DFT results

Task: estimate the r2SCAN result for half-Heusler PdTiSb.
Answer: imaginary part of the interband dielectric function at 3 eV 21 and imaginary part of the interband dielectric function at 5 eV 9.4

Task: estimate the r²SCAN+rVV10 result for K4Y3PuSe8 in R-3m.
Answer: principal EFG component V_zz at the Y site 1.31 ×10²¹ V/m² and quadrupole asymmetry parameter for yttrium 0.14

Q: What does r2SCAN give for cubic Sr-Rh-Pb compound Sr3Rh4Pb13 in Pm-3n?
A: The mean atomic volume is 26 Å^3/atom.
In the lab, Sr3Rh4Pb13 (Pm-3n) shows a volume of 25.40 Å³/atom (diffraction).

Task: estimate the r²SCAN+rVV10 result for KNaAgBr3 in P21/m.
Answer: effective hole mass parallel to b 1.1 m0 and effective hole mass 7° away from the [101] direction 13 m0

Q: What does r²SCAN+rVV10 give for tetragonal cesium sodium magnesium antimonide (CsNaMg2Sb2) in P4mm?
A: The modulus of the sodium nuclear quadrupole coupling e²Qq/h is 2.90 MHz, the highest Na NQR frequency is 1.45 MHz, the principal EFG component V_zz at the Mg site is -0.63 ×10²¹ V/m², the quadrupole asymmetry parameter for magnesium is 0.21, the modulus of the magnesium nuclear quadrupole coupling e²Qq/h is 3.03 MHz and the highest Mg NQR frequency is 0.900 MHz.

Task: estimate the r2SCAN result for Ca2Ru2C3 in P21/c.
Answer: real permittivity ε′ at 633 nm 5.9 and dielectric loss factor ε″ at 633 nm wavelength 18

Q: What does r²SCAN+rVV10 give for MgZnSe2 in Pnma?
A: The average QTAIM charge of Mg is 1.65 e, the average QTAIM charge of Zn is 0.86 e and the average QTAIM charge of Se is -1.26 e.

Q: What does r2SCAN give for tetragonal Ba-Au-In compound Ba2Au5In3 in P-4m2?
A: The calculated band-gap energy (incl. SOC) is 0.00 eV.

Task: estimate the r2SCAN result for orthorhombic La-Zn-Sn compound La3Zn3Sn2 in Cmcm.
Answer: average interband dielectric loss factor ε″ over the 800–2500 nm band 25

Task: estimate the r²SCAN+U result for orthorhombic CrDyO3.
Answer: largest local spin moment inside an atomic sphere, neglecting 4f moments 2.37 Bohr magnetons, avg. spin splitting (VBM − 1 eV to VBM) 0.021 eV, splitting between spin-up and spin-down bands averaged over the bottom 1 eV of empty states 0.014 eV and ΔE (lowest non-altermagnetic order minus lowest altermagnetic order) 3.3 meV per magnetic atom

Q: What does r2SCAN give for rhombohedral SrAm2P2O8 in R-3m?
A: The effective density of states at the valence band edge at room temperature is 1.9e+21 cm⁻³ and the E(VB) − E(VB−1) in the spin channel of the valence-band maximum is 0.00 eV.

Q: What does r2SCAN give for tetragonal Ba-Mg-Sn compound Ba2MgSn7 in P-4m2?
A: The reflectance dip wavelength is 420 nm and the reflectance at the dip is 59 %.

Q: What does r2SCAN give for tetragonal Nb-Fe-Bi compound Nb4FeBi2 in I4/mcm (remark: With all its spins parallel, the crystal lies 29 meV per spin above this order in r2SCAN, which is far less than in the model. So its spins don't follow the model, and none of these values can be relied on)?
A: The avg. spin mag. moment per Fe (own + induced) is 2.92 Bohr magnetons.

Q: What does r²SCAN+rVV10 give for monoclinic calcium gallium iodide (CaGa2I8) in C2/m?
A: The energy above the hull (EAH) is 9 meV atom⁻¹, the cohesive energy is 2.70 eV per atom, the ρ_calc is 4.19 g/cc and the formation energy with SOC is -0.876 eV per atom.

Q: What does r²SCAN+rVV10 shifted to the HSE06 gap give for monoclinic C9H5Cl2NO in P2/c?
A: The energy at which direct absorption first reaches 1 per micrometre is 3.08 eV, the calculated absorption onset energy minus bandgap is 0.04 eV, the energy at which direct absorption first reaches 10 per micrometre is 3.25 eV, the α_dir(589 nm) is 0.00 per μm and the photovoltaic efficiency limit of a 0.5 μm film from direct optical transitions is 3.6 %.

Q: What does r²SCAN shifted to the HSE06 gap give for orthorhombic PtAgAsS2 in Cmc21?
A: The refractive index extrapolated to infinite wavelength is 3.75, the optical dielectric constant is 14.1, the refractive index at 589 nm is 3.70, the static electronic birefringence is 0.095, the birefringence Δn at 589 nm is 0.661 and the energy at which direct absorption first reaches 1 per micrometre is 1.15 eV.

Task: estimate the r2SCAN result for triclinic Zr3As4O20 in P-1.
Answer: elastic tensor component C45 13.8 GPa, elastic tensor component C46 -3.3 GPa and elastic tensor component C56 -4.2 GPa

Q: What does r2SCAN give for orthorhombic scandium rhodium oxide (ScRh3O6) in Cmmm?
A: The magnetization M is 0.0 Bohr magnetons per atom.

Q: What does r²SCAN+rVV10 give for orthorhombic ZnN2H6Cl2 in Ima2?
A: The electron m* (∥ c) is 0.41 m0, the effective electron mass in the b direction is 0.41 m0 and the electron mass parallel to the a-axis is 0.42 m0.

Task: estimate the r2SCAN result for tetragonal barium europium zinc oxide (Ba5Eu8Zn4O21) in I4/m.
Answer: magnetization M 1.3 Bohr magnetons per atom

Q: What does r2SCAN give for hexagonal Ca-Pd-Zn compound CaPdZn in P-62m?
A: The real permittivity ε′ at 633 nm is -14 and the dielectric loss factor ε″ at 633 nm wavelength is 10.

Q: What does r²SCAN with spin–orbit coupling give for triclinic C17H11NO in P-1?
A: The energy separation of the spin-split valence bands is 0.00 meV, the linear spin-splitting coefficient for holes is 0.00 eV Å, the SOC-induced conduction-band spin splitting is 0.00 meV and the k-linear conduction-band spin-splitting coefficient is 0.00 eV Å.

Q: What does r²SCAN+rVV10 give for orthorhombic barium bismuth aluminum sulfide (Ba2BiAlS5) in Pnma?
A: The modulus of elasticity in shear is 21.2 GPa, the Young modulus is 53.1 GPa, the ν is 0.25, the ρ_calc is 4.62 g/cc, the bulk modulus is 34.2 GPa and the universal anisotropic index is 0.90.

Q: What does r²SCAN+rVV10 give for Ca2N in P-3m1?
A: The L* is 50, the a* is -1, the b* coordinate in CIELAB colour space is -4 and the chroma C* is 5.

Task: estimate the r²SCAN+U result for monoclinic FeO5S in C2/c.
Answer: E(VB) − E(VB−1) in the spin channel of the valence-band maximum 0.00 eV

Task: estimate the HSE06 result for Na2CeTbSe4 in P2/m (remark: 4f levels left out).
Answer: calculated band-gap energy 2.7 eV

Q: What does r2SCAN give for orthorhombic Sc-Ni compound Sc3Ni in Immm?
A: The hyperbolic window width is 0.00 eV and the average interband dielectric loss factor ε″ over the 800–2500 nm band is 26.

Q: What does r2SCAN give for Ca8Al2Ge in Immm?
A: The mean atomic volume is 31 Å^3/atom.

Q: What does r2SCAN give for tetragonal Sc-Mg-Ru compound Sc5MgRu4 in P4/mmm?
A: The mean atomic volume is 18 Å^3/atom.

Q: What does r²SCAN+U give for rhombohedral cesium barium plutonium oxide (Cs4BaPu3O12) in R-3?
A: The principal EFG component V_zz at the Ba site is -0.94 ×10²¹ V/m², the quadrupole asymmetry parameter for barium is 0.08, the modulus of the barium nuclear quadrupole coupling e²Qq/h is 5.36 MHz and the highest Ba NQR frequency is 2.68 MHz.

Task: estimate the r2SCAN result for cubic barium zinc rhodium oxide (Ba2ZnRhO6) in Fm-3m.
Answer: modulus of elasticity in shear 64.4 GPa, Young modulus 167 GPa, ν 0.30, ρ_calc 6.81 g/cc, bulk modulus 137 GPa and universal anisotropic index 0.46

Task: estimate the r2SCAN result for Heusler InPd2Lu.
Answer: intraband plasma frequency 6.35 eV, root-mean-square Fermi velocity 8.08 ×10⁵ m/s and ρλ 10.1 ×10⁻¹⁶ Ω m²